DFT results

According to r2SCAN+rVV10, CuPaSn$_2$S$_5$ [Cmc2$_1$, orthorhombic] has a hole density of states mass of 0.75 m_e, an effective density of valence states at 300 K of 1.6e+19 per cm³ and a distance to the next valence band of 0.23 eV.
At the r2SCAN level, NiRh$_2$Al$_3$ [P4/mmm, tetragonal] shows an interband ε2 (0.5 eV) of 31, an interband ε2 (0.75 eV) of 39, an interband ε2 (1 eV) of 33, an interband ε2 (1.25 eV) of 24, an interband ε2 (1.5 eV) of 17 and an interband ε2 (2 eV) of 12.
At the r2SCAN+SOC level, NaBiZn$_2$F$_8$ [Cmmm, orthorhombic] shows a valence spin splitting of 0.00 meV, a valence spin splitting coefficient α of 0.00 eV Å, a conduction spin splitting of 0.00 meV and a conduction spin splitting coefficient α of 0.00 eV Å.
At the r2SCAN+rVV10 level, C$_{16}$H$_{18}$N$_2$O [P$\bar{1}$, triclinic] shows an elastic constant (C44) of 4.1 GPa, an elastic constant (C55) of 3.2 GPa, an elastic constant (C66) of 6.2 GPa, an elastic constant (C14) of 0.1 GPa, an elastic constant (C15) of 1.7 GPa and an elastic constant (C16) of -2.1 GPa.
According to r2SCAN shifted to the HSE06 gap, SrHgF6 [R-3m] has a refractive index at 589 nm (across c) of 3.01 and a refractive index at 589 nm (along c) of 4.30.
At the HSE06 level, ZnCo$_3$Fe$_8$O$_{16}$ [P$\bar{4}$m2, tetragonal] shows a calculated band gap of 1.7 eV.
According to r2SCAN, Co$_6$Ni$_3$Ir [P2$_1$/m, monoclinic] has a mean Bader basin volume (Co) of 10.4 Å³, a mean Bader basin volume (Ni) of 10.7 Å³ and a mean Bader basin volume (Ir) of 16.2 Å³.
According to r2SCAN, CeRu2Si2 [I4/mmm] has a calculated band gap of 0.0 eV. When CeRu2Si2 (I4/mmm) is measured, the band gap is 0 eV (a metal, no gap).
According to r2SCAN, La$_2$FeGe$_4$ [Amm2, orthorhombic] has a log moment slope with log volume of 0.63 and a hydrostatic bulk modulus of 74.2 GPa.
According to r2SCAN+rVV10, In$_3$AsSe$_2$S [Pmn2$_1$, orthorhombic] has a hole mass (along a) of 0.40 m_e and a hole mass (along c) of 2.7 m_e.
At the r2SCAN+rVV10 level, HgH2F3 [P21/m] shows a reflectance (450 nm) of 28 %, a reflectance (550 nm) of 36 %, a reflectance (633 nm) of 37 % and a reflectance (650 nm) of 37 %.
At the r2SCAN level, Ca$_3$ZrRh$_4$ [P4/mmm, tetragonal] shows a mean interband ε2 from 800 to 2500 nm of 37.
According to r2SCAN, Ni7SiAs2P2 [I4/mmm] has an interband ε2 (3 eV) of 12 and an interband ε2 (5 eV) of 6.3.
According to r2SCAN, Ba$_2$ZnGa$_4$Al$_3$ [P$\bar{4}$m2, tetragonal] has a formation energy of -0.4 eV/atom.
According to r2SCAN, YRh$_4$GaSn$_2$ [R$\bar{3}$m, rhombohedral] has a field gradient Vzz (Y) of -4.87 ×10²¹ V/m², a field gradient's asymmetry (Y) of 0.00, a field gradient Vzz (Ga) of -7.35 ×10²¹ V/m², a field gradient's asymmetry (Ga) of 0.00, a quadrupole coupling size (Ga) of 30.4 MHz and a highest NQR line (Ga) of 15.2 MHz.
According to r2SCAN, U$_3$Pd$_{20}$Si$_6$ [Fm$\bar{3}$m, cubic] has a volume of 16 Å³/atom. In experiments on it, the volume is 15.56 Å³/atom (diffraction).